DFT results

DFT (PBE) gives MnTiSr₂O₆ (P4/mmm, No. 123) (remark: not the ground state) a largest single-site spin moment (m_max) of 2.455 Bohr magnetons.

hybrid DFT (HSE06) predicts that a sheet of TiVTe4 has a largest single-site spin moment (m_max) of 1.787 Bohr magnetons.

DFT (PBE) predicts that AlMnO₃ (P1̄, No. 2) has a largest single-site spin moment (m_max) of 3.529 Bohr magnetons.

HSEsol predicts that AlFeLa₂O₆ (R3̄, No. 148) ((0001) in-plane biaxial strain of +1.6%) (remark: doubtful: the cells may be in different spin or electronic states, so their differences needn't come from the stated change) has a largest single-site spin moment (m_max) of 2.749 Bohr magnetons.

DFT-LDA predicts that MnCdTe₂ (Cm, No. 8) ((001) in-plane biaxial strain of +1.5%) has a largest single-site spin moment (m_max) of 4.079 Bohr magnetons.

DFT (PBE) gives calcite-type vanadium borate (collinear AFM, moments changing sign from one (0001) plane to the next) a largest single-site spin moment (m_max) of 1.737 Bohr magnetons and an energy relative to the ferromagnetically initialized configuration of 95.15 meV per V atom.

DFT (PBE) gives Mn₄Ca₄P₃ (Cmcm, No. 63) a largest single-site spin moment (m_max) of 2.430 Bohr magnetons.

DFT (r2SCAN) predicts that Ba2Cu2CrO5 (Immm) has a largest single-site spin moment (m_max) of 3.300 Bohr magnetons.

DFT (r2SCAN) predicts that Rb2VF5 (Cmcm) has a largest single-site spin moment (m_max) of 1.840 Bohr magnetons.

rSCAN predicts that V₂ScAgO₆ (P4/mmm, No. 123) (remark: doubtful) has a largest single-site spin moment (m_max) of 0.998 Bohr magnetons.

DFT (PBEsol) gives 2H-barium manganite (P6₃/mmc, No. 194) ((0001) in-plane biaxial strain of -0.75%) a largest single-site spin moment (m_max) of 2.667 Bohr magnetons, an E_strained − E_unstrained of 1.219 meV per atom and a mean in-plane stress (negative in compression) of -1.714 GPa. Experiment gives unstrained BaMnO3 (P63/mmc) an ordered moment of 1.31 μB (for Mn, 1.7 K, neutron powder diffraction).

DFT-LDA gives potassium tetrafluorocuprate(II) (I4/mmm, No. 139) (remark: not the ground state) a largest single-site spin moment (m_max) of 0.000 Bohr magnetons.

DFT (PBEsol) predicts that RuBaO₂S (P4/mmm, No. 123) (remark: doubtful) has a largest single-site spin moment (m_max) of 1.113 Bohr magnetons.

DFT (PBE) predicts that rutile-type cobalt(II) fluoride has a largest single-site spin moment (m_max) of 2.590 Bohr magnetons. Experiment gives CoF2 (P42/mnm) an ordered moment of 2.57 μB (rutile, powder, for Co, neutron diffraction).

DFT (PBE) gives MoLiP₂O₈ (P2₁/c, No. 14) (-4.5% strain along [100], no Poisson relaxation) a largest single-site spin moment (m_max) of 0.849 Bohr magnetons, an E_strained − E_unstrained of 16.13 meV per atom and a stress along the uniaxial loading direction (positive for tension) of -8.600 GPa.

mBJ gives NiCO3 (R-3c) (-0.5% biaxial strain in the (0001) plane) a largest single-site spin moment (m_max) of 1.819 Bohr magnetons. In the lab, NiCO3 (R-3c) shows an ordered moment of 1.9 μB (for Ni, at 4.5 K, by neutron diffraction, on a powder).

PBE+U predicts that MnMgSe₂ (P4̄m2, No. 115) has a largest single-site spin moment (m_max) of 4.586 Bohr magnetons.

DFT (r2SCAN) gives Zn₂MnSiO₅ (P4/nmm, No. 129) a largest single-site spin moment (m_max) of 4.500 Bohr magnetons.

DFT (PBE) gives Ir₇Fe₅B₃ (Pmma, No. 51) a largest single-site spin moment (m_max) of 2.970 Bohr magnetons.

DFT (PBE) predicts that VZrBa₂S₆ (P3̄m1, No. 164) ((112̄0) in-plane biaxial strain of -1.5%) has a largest single-site spin moment (m_max) of 0.399 Bohr magnetons, an E_strained − E_unstrained of 3.094 meV per atom and a mean in-plane stress (negative in compression) of -1.352 GPa.

HSEsol predicts that NiFeBa₄O₈ (Pc, No. 7) ((001) in-plane biaxial strain of +1.5%) has a largest single-site spin moment (m_max) of 2.968 Bohr magnetons.

hybrid DFT (HSE06) predicts that Hf3CrN4 (C2/m) has a largest single-site spin moment (m_max) of 2.110 Bohr magnetons.

DFT (r2SCAN) predicts that Al₂Mn₂Bi₂O₉ (Pbam, No. 55) has a largest single-site spin moment (m_max) of 3.700 Bohr magnetons.

hybrid DFT (HSE06) predicts that AgEuAs (P6₃/mmc, No. 194) has a largest single-site spin moment (m_max) of 6.721 Bohr magnetons.